tetragonal Fr$_2$SnI$_4$ in I4/mmm by HSE06 → calculated band gap E$_g$ 1.45 eV
ZrSnSe4 in Cmc21, sheet, 2 layers by MS-PBEl → calculated band gap E$_g$ 0.80 eV
tetragonal AgBiF$_4$ in I4$_1$md by HLE17 → calculated band gap E$_g$ 4.64 eV
tetragonal Ca$_2$Rh in I4/mcm, (101)-oriented surface, film 9.2 angstroms in thickness by HSE06 → calculated band gap E$_g$ 0.00 eV
trigonal EuCd$_2$Sb$_2$ in P-3m1 by HSE06 (remark: doubtful) → calculated band gap E$_g$ 0.29 eV [experiment: band gap = 0.52 eV (4 K, infrared transmission edge)]
tetragonal aluminum nitride (AlN) in P4$_2$/mnm by PBEsol → calculated band gap E$_g$ 3.75 eV [experiment: AlN (wurtzite, P63mc): band gap = 6.23 eV]
monoclinic ordered W$_{0.5}$Mo$_{0.5}$S$_2$ in Cm, sheet, number of layers: 2 by MVS → calculated band gap E$_g$ 1.32 eV [experiment: W0.5Mo0.5S2 (alloy, P63/mmc): band gap = 2.2 eV (1 layer, 300 K, scanning tunnelling spectroscopy)]
monoclinic Pt$_4$Mg$_5$Ga in C2/m by HSE06 → calculated band gap E$_g$ 0.00 eV
Mg4MnCd3S4Te4 in Cm by HSE06 → calculated band gap E$_g$ 2.24 eV
monoclinic ZrMoTe$_4$ in Cm by LDA → calculated band gap E$_g$ 0.00 eV
trigonal PtSnMoS$_6$ in P312, sheet, number of layers: 2 by LDA → calculated band gap E$_g$ 0.30 eV
orthorhombic Sr$_2$OTe in Cmcm, (100)-oriented surface, film 10.6 angstroms in thickness by PBEsol → calculated band gap E$_g$ 1.34 eV
orthorhombic Mg$_2$TaN$_3$ in Cmc2$_1$ by PBEsol → calculated band gap E$_g$ 2.95 eV
PtBi2 in Pnnm by LDA → calculated band gap E$_g$ 0.00 eV [experiment: PtBi2 (β, Pa-3): band gap = 0 eV (a metal, no gap)]
La$_3$RhAu, (110) film, approximately 12 Å thick, indexed in the ordered unit cell, with Lu on the outermost La sites by HSE12 → calculated band gap E$_g$ 0.00 eV
tetragonal Cu$_3$Sc$_3$SiSe$_8$ in P-4 by AM05 → calculated band gap E$_g$ 1.14 eV
orthorhombic gallium monoxide (GaO) in Immm, (010)-oriented surface, film 4.0 angstroms in thickness by HISS → calculated band gap E$_g$ 4.24 eV
tetragonal Mg$_3$Pd$_2$In in P4/mmm, (110)-oriented surface, film 6.6 angstroms in thickness by vdW-DF3-opt1 → calculated band gap E$_g$ 0.00 eV
Ta3NbV in C2/m by r2SCAN+SOC → calculated band gap E$_g$ 0.00 eV
tetragonal ordered Mg$_{0.2}$Cd$_{0.8}$S$_{0.6}$Te$_{0.4}$ in I-4m2, (100)-oriented surface, film 8.6 angstroms in thickness by r2SCAN+D3(BJ)-ATM → calculated band gap E$_g$ 1.73 eV
tetragonal ordered Cs$_{0.8}$K$_{0.2}$Au in P4/mmm, (110)-oriented surface, film 11.7 angstroms in thickness by PBEsol → calculated band gap E$_g$ 0.57 eV
Ti5VGa6 in Immm by BEEF-vdW → calculated band gap E$_g$ 0.00 eV
Cu2GeSe3 in Cmc21, (110) surface, 11.7 Å film by PBEsol+D3(BJ) → calculated band gap E$_g$ 0.58 eV [experiment: bulk Cu2GeSe3 (Imm2): band gap = 0.78 eV (direct)]
Ti3V2C5 in C2/m, (010) surface, 8.4 Å film by r²SCAN → calculated band gap E$_g$ 0.00 eV